Simulation summary

Crystal  Space group  Method  Result  experiment
Bi₄Si₃O₁₂ (bismuth orthosilicate)  #220  revTPSS  theoretical direct gap E_g^dir 4.17 eV  optical gap 4.35 eV (single crystal, transmission cut-off wavelength)
RbBa₂P₅O₁₅  #7  GGA-PBEsol  formation energy per atom -2.5 eV/atom  -